First-principles data

At the MACE-MPA-0 (machine-learned potential) level, triclinic MgSb4O8 [P-1, No. 2] (with the lattice vectors of MgBi4O8) (remark: without LO-TO splitting) shows a maximum zone-center phonon frequency (no LO-TO splitting) of 604 cm^-1.
At the LDA+U level, tetragonal KNa2VO4 [I-42m, No. 121] shows a frequency of the lowest Γ-point optical mode (negative values denote imaginary frequencies) of 132.0 cm^-1, a mean high-frequency relative permittivity of 2.961, a n_avg (long-wavelength limit, mean over directions) of 1.721 and an optical anisotropy Δn (ne − no) of 0.009.
At the r²SCAN level, tetragonal IrRhPt10 [I4/mmm, No. 139] shows a density of 20.63 g/cm^3, an average nearest-neighbour interatomic distance of 2.745 Å, an a of 3.917 Å, a unit-cell parameter c of 23.57 Å, an avg. distance from Rh to its 12 NNs of 2.737 Å and an avg. distance from Ir to its 12 NNs of 2.737 Å.
At the HISS level, SC16 GaAs [Pa-3] (+1.5% biaxial strain in the (111) plane) shows an average volume per atom of 21.2 Å³/atom. Experiment gives unstrained GaAs (F-43m) a volume of 22.59 Å³/atom (diffraction).
According to PET-OMat-S (machine-learned potential), hexagonal CaAuSb [P63mc, No. 186] (+1.2% [1-100] uniaxial strain) has an average volume per atom of 25.5 Å³/atom. Measurements on unstrained CaAuSb (P63/mmc) find a volume of 23.85 Å³/atom (diffraction).
At the rVV10 level, orthorhombic W3MoC4 [Cmm2, No. 35] shows a calculated energy gap of 0.00 eV.
At the HSE level, rhombohedral Cd2Zn3S2Te3 [R3m, No. 160] (at a pressure of 0.5 GPa) (remark: without LO-TO splitting) shows a maximum zone-center phonon frequency (no LO-TO splitting) of 316 cm^-1.
At the PBEsol+D3(BJ) level, monoclinic Zn3SSeTe [Cm, No. 8] (+2.25% shear deformation between [001] and [010]) shows a calculated direct band gap of 0.980 eV.
At the WC level, O3-LiMoO2 shows a N(E) within ~0.2 eV of EF of 0.245 states/eV per atom and a ⟨vF⟩ of 6.520 10⁵ m/s.
According to HSE12s, orthorhombic Sr4AgAu3P2Sb2 [Imm2, No. 44] has an average volume per atom of 25.9 Å³/atom.
At the r²SCAN level, tetragonal MgBe2ZnSe4 [P-42m, No. 111] shows an average volume per atom of 20.7 Å³/atom.
At the vdW-DF3-opt1 level, trigonal CsAg2ScP2O8 [P-3m1, No. 164] shows an average volume per atom of 13.5 Å³/atom.
According to GGA-PBEsol, trigonal PdAuSb2 [P-3m1, No. 164] has a N(E) within ~0.2 eV of EF of 0.400 states/eV per atom, a ⟨vF⟩ of 7.451 10⁵ m/s, an isotropic shear modulus μ (Hill approximation) of 20.50 GPa, a Young's modulus (Voigt–Reuss–Hill average) of 57.81 GPa, a C11 of 133.1 GPa and a C12 of 105.7 GPa.
According to mBEEF, tetragonal AuAg5 [P4/mmm, No. 123] has an average volume per atom of 17.3 Å³/atom.
According to GGA-PBEsol, tetragonal PdCu2Al [P4/mmm, No. 123] has a N(E) within ~0.2 eV of EF of 0.395 states/eV per atom, a ⟨vF⟩ of 6.595 10⁵ m/s, an isotropic shear modulus μ (Hill approximation) of 58.95 GPa, a Young's modulus (Voigt–Reuss–Hill average) of 158.2 GPa, a C11 of 208.8 GPa and a C12 of 156.6 GPa.
According to PET-OMAD-S (machine-learned potential), trigonal Pb3Hg3Se5Te [P3m1, No. 156] has a ΔHf of -0.22 eV per atom.